DFT results

Task: estimate the DFT-r2SCAN result for NiFeSb$_{4}$ in P2/m.
Answer: mean energy for a set of vacant lattice sites 1.80 eV

Q: What does DD-RSH-CAM with spin-orbit coupling give for HgCa$_{18}$Sr$_{8}$O$_{27}$ in R-3m?
A: The calculated band gap is 5.15 eV.

Task: estimate the DFT-r2SCAN result for a dilute Hf impurity in AlNb$_{3}$C$_{2}$ in P6$_{3}$/mmc.
Answer: solution energy of Hf -1.21 eV, solution energy of Hf at the solubility limit -0.05 eV and lattice volume change per dissolved hafnium atom 2.6 Å³

Q: What does DFT-r2SCAN give for Cu$_{2}$CaSi(110) in Pnma (remark: on (110), O next to Ca, H to Cu)?
A: The ΔE‡_diss(H$_{2}$O*, r²SCAN) is 0.50 eV and the r2SCAN transition-state energy for H$_{2}$O dissociation is -0.474 eV.

Q: What does r2SCAN+rVV10 give for Ga$_{2}$Zr$_{5}$C$_{3}$ in R-3m?
A: The bulk modulus B$_{0}$ is 150 GPa.

Task: estimate the r2SCAN+rVV10 result for orthorhombic LiAlSe2 (lithium aluminum selenide) in Pna21.
Answer: modulus of rigidity 19 GPa and E 51 GPa

Task: estimate the r2SCAN+rVV10 result for α-magnesium silver antimonide.
Answer: calculated band gap 0.24 eV
When it is measured, the band gap is 0.16 eV (estimate from experiment).

Q: What does r2SCAN+rVV10 give for the (101) surface of tetragonal LiPbInO4 in P4322, #95?
A: The surface energy σ is 1.34 J m-2.

Q: What does a hydrogen-like model (on r2SCAN+rVV10's band mass) give for tellurium on the arsenic site in rhombohedral arsenic telluride (remark: a hydrogen-like estimate)?
A: The donor level below the CBM (DD-RSH-CAM) is 0.00 eV and the depth of the deepest CTL from the closest band edge (DD-RSH-CAM functional) is 0.00 eV.

Task: estimate the r2SCAN+rVV10 result for a neutral germanium-site vacancy in Ge$_{3}$TeSe$_{2}$ in P3m1.
Answer: change in total supercell magnetisation on introducing a vacancy 0.00 μ_B

Q: What does DFT-r2SCAN give for AuSrBaSi$_{3}$ in Fmmm?
A: The calculated band gap is 0.00 eV.

Task: estimate the DFT-r2SCAN result for a neutral nitrogen-site vacancy in Hf$_{4}$SrN$_{6}$ in C2/m (in the nitrogen-rich limit).
Answer: formation enthalpy 1.13 eV

Task: estimate the r2SCAN+rVV10 result for interstitial silicon in ZnHg$_{2}$Te$_{3}$ in Cc.
Answer: ΔV$_{rel}$(Si_i) 18.2 Å³ and net cell magnetic moment change ΔM for one added Si atom 0.00 μ_B

Q: What does r2SCAN+U give for NbNi$_{2}$BO$_{6}$ in Pnma?
A: The magnetization M is 0.00 μB/atom.

Q: What does DFT-r2SCAN give for trirutile magnesium tantalate(110)?
A: The r2SCAN molecular adsorption energy of H$_{2}$ is -0.24 eV.

Q: What does r2SCAN+rVV10 give for the (001) surface of Sn15GeH64 in P1?
A: The surface energy σ is 0.09 J m-2.

Q: What does r2SCAN+rVV10 give for Cd$_{11}$ReAs$_{24}$ in P2 (remark: the magnetic order is undecided)?
A: The largest atomic magnetic moment is 0.56 μ_B, the volume magnetization μ$_{0M}$ is 0.00 T, the absolute spin polarisation at the Fermi level is 0.00 % and the magnetic energy difference ΔE = E$_{other}$ − E$_{FM}$ (lowest-energy other order) is -2 meV per magnetic atom.

Q: What does r2SCAN+rVV10 give for NaGeSbO$_{5}$(100) in C2/c?
A: The surface energy σ is 1.32 J m-2.

Task: estimate the DFT-HSE06 result for AlVO$_{4}$ (aluminum vanadate) in P-1.
Answer: calculated band gap 4.84 eV

Task: estimate the r2SCAN+rVV10 result for Pd$_{4}$Rb$_{3}$F$_{12}$ in Im-3m.
Answer: density 5.07 g cm⁻³, energy above the convex hull of competing phases 38 meV/atom, cohesive energy 3.63 eV/atom and electronic density of states at the Fermi level N(E$_{F}$) 0.41 per eV per atom

Task: estimate the DFT-HSE06 result for Ag2ZnScF7 in Imm2.
Answer: calculated band gap 3.97 eV

Q: What does r2SCAN+rVV10 give for In$_{3}$Zr$_{10}$Sb$_{3}$ in P-62m?
A: The modulus of rigidity is 57 GPa and the E is 146 GPa.

Q: What does DFT-r2SCAN give for Cu$_{4}$YCaSi$_{4}$ in P4/mmm?
A: The specific surface energy of the easiest face in its most favourable termination is 1.24 J m-2.

Q: What does DD-RSH-CAM with spin-orbit coupling give for La$_{4}$Sr$_{3}$O$_{9}$ in Cc?
A: The calculated band gap is 6.51 eV.

Q: What does DFT-HSE06 give for AlAg$_{2}$BSe$_{4}$ in I-4?
A: The calculated E$_{g}$ (direct) is 2.40 eV and the calculated E$_{g}$ (with SOC) is 2.35 eV.

Q: What does r2SCAN+U+rVV10 give for VReOF5·4H2O in P21?
A: The largest atomic magnetic moment is 1.60 μ_B, the volume magnetization μ$_{0M}$ is 0.00 T and the magnetic energy difference ΔE = E$_{other}$ − E$_{FM}$ (lowest-energy other order) is -1 meV per magnetic atom.

Q: What does DFT (LDA) give for ZnTi$_{4}$Ge$_{7}$(110) in I-4m2?
A: The surface energy σ is 1.66 J m-2.

Q: What does a hydrogen-like model (on r2SCAN+rVV10's band mass) give for interstitial sodium in CdAg$_{2}$SiTe$_{2}$Se$_{2}$ in C2 (remark: a hydrogen-like estimate)?
A: The depth of the donor charge transition level from the CBM is 0.01 eV and the deepest defect level measured from the nearest band edge is 0.01 eV.

Q: What does r2SCAN+rVV10 give for MgRuSb in F-43m?
A: The atomic volume is 19.6 Å³ per atom.

Task: estimate the r2SCAN+U result for MoGd$_{2}$O$_{6}$(42-1) in C2/c.
Answer: H adsorption energy at an anion site -1.19 eV

Task: estimate the DFT-r2SCAN result for Mg$_{4}$TeO$_{7}$(110) in F-43m.
Answer: surface energy σ 0.85 J m-2

Task: estimate the DFT-HSE06 result for NaCl-type lanthanum nitride.
Answer: calculated band gap 0.79 eV